Simulation summary

crystal  space group  case  theory  remark  result  experimental value
MgC2  I4/mmm  (001) surface, 16.9 Å film  HSE06@PBE  -  calculated direct gap Eg,dir 3.563 eV  -
BC8 Si (001)  -  10.0 Å thick hydrogen-passivated film  HSE03  -  IP 4.54 eV  -
ferrite (Fe)  -  -  DFT (PBEsol)  -  DOS within ~0.4 eV of EF 0.937 states/eV per atom; degree of spin polarisation around EF 34.69 %; maximum atom-resolved spin moment 2.091 Bohr magnetons  ordered moment = 2.2 μB (for Fe, neutron scattering)
RhCo (11-20)  P-6m2, hexagonal  t_film = 8.0 Å  revPBE  -  electron work function 3.92 eV  -
NbMoS2Se2  P3m1, trigonal  neutral selenium vacancy defect (v_Se) (next to 3 Nb), simulation box of 24 atoms  r²SCAN+rVV10  doubtful  DOS within ~0.4 eV of EF 0.213 states/eV per atom  -
Mg2CoZnO4  Pmm2  In substituting for Co, 1 in 4  DFT (PBEsol)  doubtful: the moment doesn't fit the electron count, so bands are partly filled on this k-mesh  calculated highest occupied to lowest unoccupied eigenvalue gap 0.000 eV  -
TaNbC  C2/m, monoclinic  (11-20) biaxial strain, ε∥ = +1.5%  DFT (PBE)  -  unit cell dimension a 5.505 angstrom; unit cell dimension b 3.103 angstrom; lattice parameter c 10.09 angstrom  -
LaSc2RuO6  R3, rhombohedral  zirconium substituting for scandium (Zr_Sc) (site 2 of 2), dopant: Zr, 25%  DFT (PBE)  -  cell spin magnetic moment 1 Bohr magnetons; maximum atom-resolved spin moment 0.585 Bohr magnetons  -